r2SCAN+rVV10 predicts that monoclinic Si<sub>2</sub>H<sub>2</sub>Cl<sub>4</sub> in P2<sub>1</sub>/c has a volume of 22.6 Å³/atom.

DFT-PBEsol predicts that trigonal SrPbMgH<sub>6</sub> in P3m1 has a volume of 11.8 Å³/atom.

In experiments on YTaO4 (P2/c), the volume is 12.22 Å³/atom (diffraction). DFT-PBEsol predicts that M'-YTaO4 in P2/c has a volume of 12.1 Å³/atom.

PET-OMat-S+D3(BJ) (machine-learned potential) gives W2TiS5Te in Cm (-0.5% biaxial strain in the (001) plane) a volume of 18.9 Å³/atom.

Measurements on unstrained AuIn2 (Fm-3m) find a volume of 22.91 Å³/atom (diffraction). PET-MAD-S 1.6 (machine-learned potential) predicts that blue gold (AuIn<sub>2</sub>) (-1.5% uniaxial strain along [111]) has a volume of 23.6 Å³/atom.

MACE-MPA-0 (machine-learned potential) gives trigonal HfTi<sub>3</sub>Si<sub>2</sub>C<sub>6</sub> in P3m1 a volume of 12.7 Å³/atom.

DFT (LDA) predicts that trigonal Ba<sub>2</sub>CdBr<sub>6</sub> in P-31m has a volume of 33.1 Å³/atom.

SevenNet-0+D3(BJ) (machine-learned potential) gives orthorhombic thiophosphoryl fluoride (PSF<sub>3</sub>) in Pmn2<sub>1</sub> (at 4 GPa) a volume of 13.9 Å³/atom.

MACE-MPA-0 (machine-learned potential) gives L12 NbRu<sub>3</sub> in Pm-3m a volume of 15.1 Å³/atom.

In the lab, CO2 (Pa-3) at ambient pressure shows a volume of 14.82 Å³/atom (150 K, diffraction). rVV10 predicts that carbon dioxide-III in Cmce (at 4 GPa) has a volume of 11.5 Å³/atom.

DFT-PBEsol gives PbHg3STe3 in Pmm2 a volume of 34.6 Å³/atom.

PET-MAD-S 1.6 (machine-learned potential) predicts that monoclinic SrZn<sub>5</sub>Te<sub>6</sub> in C2/m has a volume of 27.2 Å³/atom.